Calculations on Hf3CO2 (space group Immm) (+1% biaxial strain in the (001) plane) with DFT (r2SCAN) yield a computed electronic band gap of 0.00 eV. Calculations on In$_{2}$Se (space group P$\bar{3}$m1) (-1% biaxial strain in the (11-20) plane) with DFT-PBEsol yield a computed electronic band gap of 0.00 eV. Calculations on PbSi$_{4}$C$_{5}$ (space group Imm2) with hybrid DFT (HSE06) yield a computed electronic band gap of 1.55 eV. With DFT-PBEsol, we obtain for ordered Ga$_{0.5}$Al$_{0.5}$P$_{0.75}$Sb$_{0.25}$ (space group Cm) a computed electronic band gap of 0.65 eV. With hybrid DFT (HSE06), we obtain for ZnPdLa$_{2}$As$_{2}$O$_{2}$ (space group P$\bar{4}$m2) a computed electronic band gap of 0.00 eV. With DFT-PBEsol, we obtain for GaCuCaSr (space group Amm2) a computed electronic band gap of 0.00 eV. Calculations on MgNaP (space group P4/nmm) with hybrid DFT (HSE06) yield a computed electronic band gap of 2.48 eV. Calculations on Hf$_{2}$Ge (space group I4/mcm) (+4.5% uniaxial strain along [100]) with hybrid DFT (HSE06) yield a computed electronic band gap of 0.00 eV. Measurements on unstrained Hf2Ge (I4/mcm) find a band gap of 0 eV (metallic, no gap). Calculations on BiIn$_{3}$Ba (space group Fmm2) with hybrid DFT (HSE06) yield a computed electronic band gap of 0.00 eV. With revTPSS, we obtain for Al$_{6}$P$_{3}$AsSb$_{2}$ (space group P3m1) (+1% uniaxial strain along [0001]) a computed electronic band gap of 0.31 eV. Calculations on PbB$_{2}$SnO$_{6}$ (space group R$\bar{3}$) (+2% uniaxial strain along [0001]) with DFT-PBEsol yield a computed electronic band gap of 3.30 eV. Calculations on Ca2PtAuP2 (space group P-6m2) (+4.5% biaxial strain in the (001) plane) with DFT (r2SCAN) yield a computed electronic band gap of 0.00 eV. With B3LYP+SOC, we obtain for Al$_{2}$GeTe (space group I$\bar{4}$2d) (+0.75% shear strain between [100] and [001]) a computed electronic band gap of 2.08 eV. Calculations on AuNiHf$_{2}$ (space group P4mm) with hybrid DFT (HSE06) yield a computed electronic band gap of 0.00 eV. With hybrid DFT (HSE06), we obtain for D022 Ni$_{3}$V (+3.38% shear strain between [100] and [001]) a computed electronic band gap of 0.00 eV. Calculations on Mg$_{3}$SSe$_{2}$ (space group Immm) (at 2.5 GPa) with MVS yield a computed electronic band gap of 3.19 eV. With hybrid DFT (HSE06), we obtain for L12 CuAu$_{3}$ a computed electronic band gap of 0.00 eV. Experiment gives it a band gap of 0 eV (ordered L1_2, metallic, no gap). With hybrid DFT (HSE06), we obtain for Ni$_{3}$Nb (space group Pmmn) (+2% uniaxial strain along [010]) a computed electronic band gap of 0.00 eV. With DFT (LDA), we obtain for W4GeSi7 (space group Pmm2) a computed electronic band gap of 0.00 eV. Calculations on TlInBr3 (space group R3) with GW (G0W0 from r2SCAN) yield a computed electronic band gap of 2.39 eV. Calculations on zinc-blende MgTe (+2.4% biaxial strain in the (001) plane, other dimensions held) with hybrid DFT (HSE06) yield a computed electronic band gap of 2.99 eV. In the lab, unstrained MgTe (F-43m) shows a band gap of 3.5 eV (quoted in the Experimental column of Table 1). With vdW-DF-cx, we obtain for SnTiHf$_{2}$C$_{4}$ (space group P3m1) (remark: doubtful: the k-points may have missed a band edge, or a crossing of bands) a computed electronic band gap of 0.94 eV. Calculations on K2AgIrCl6 (space group P-3m1) with DFT (r2SCAN) yield a computed electronic band gap of 2.18 eV. Calculations on Mn$_{6}$CoMg$_{3}$O$_{16}$ (space group P3m1) with r2SCAN0 (remark: not the ground state; doubtful: the k-points may have missed a band edge, or a crossing of bands) yield a computed electronic band gap of 3.86 eV.